ZrWN (P3m1) / WC / V/N 14 Å3/atom
Cl4CsK3 (Pm-3m, no. 221) / PET-OMAD-S (machine-learned potential) / V/N 34 Å3/atom
B20 RuSi / PET-OMAD-S (machine-learned potential) / V/N 13 Å3/atom
antifluorite Na2Se (Fm-3m) / rSCAN / V/N 26 Å3/atom [expt.: volume 26.31 Å³/atom (diffraction)]
L12 Au3Pd (Pm-3m, no. 221) / PBEsol / V/N 16 Å3/atom
L12 Al3Sc / AM05 / V/N 17 Å3/atom
CSi (P3m1, no. 156) / PBE / V/N 11 Å3/atom [expt.: CSi (24-layer polytype, R3m): volume 10.37 Å³/atom (diffraction)]
rock-salt BaSe (Fm-3m, no. 225), (001) in-plane biaxial strain of -0.75% / MS2 / V/N 36 Å3/atom [expt.: unstrained BaSe (Fm-3m): volume 35.94 Å³/atom (diffraction)]
Ge2Si2VW (P4/mmm, no. 123) / PBEsol / V/N 14 Å3/atom
MgSSeZn (R3m, no. 160) / PBE / V/N 23 Å3/atom
alpha-B, (0001) in-plane biaxial strain of -2% / optB86b-vdW / V/N 7 Å3/atom [expt.: unstrained B (R-3m): volume 7.32 Å³/atom (diffraction)]
Ca2ZnN2 (I4/mmm) / PBE / V/N 16 Å3/atom [expt.: volume 16.26 Å³/atom (diffraction)]
rock-salt CTi, under 9 GPa / GFN1-xTB (tight binding) / V/N 9 Å3/atom [expt.: CTi (Fm-3m) at ambient pressure: volume 10.13 Å³/atom (diffraction)]
V (Im-3m, no. 229) / r²SCAN / V/N 13 Å3/atom [expt.: volume 13.94 Å³/atom (diffraction)]
NaZn3 (Pm-3m) / PBEsol / V/N 17 Å3/atom
Rh2CuAl (Pmm2) / PBEsol / V/N 13 Å3/atom
vacancy-ordered double perovskite Cl6Rb2Sn (Fm-3m, no. 225), under 1 GPa / r²SCAN / V/N 28 Å3/atom [expt.: Cl6Rb2Sn (Fm-3m) at ambient pressure: volume 28.94 Å³/atom (diffraction)]
face-centered cubic Ir / PW91 / V/N 14 Å3/atom [expt.: volume 14.15 Å³/atom (diffraction)]
NiAs-type PtSn (P6_3/mmc, no. 194) / optB88-vdW / V/N 21 Å3/atom [expt.: volume 19.91 Å³/atom (diffraction)]
rock-salt AgCl (Fm-3m, no. 225), under 6 GPa / PBE+D3(BJ) / V/N 19 Å3/atom [expt.: AgCl (Fm-3m) at ambient pressure: volume 21.33 Å³/atom (diffraction)]
C2HfZr (P4/mmm, no. 123) / PBEsol / V/N 12 Å3/atom
rock-salt LaS (Fm-3m, no. 225) / PBE / V/N 26 Å3/atom [expt.: volume 24.24 Å³/atom (diffraction)]
Rb3W (Fm-3m) / PW91 / V/N 44 Å3/atom
β1-AlCu3 (Fm-3m, no. 225), (001) in-plane biaxial strain of +0.8% / PBEsol / V/N 12 Å3/atom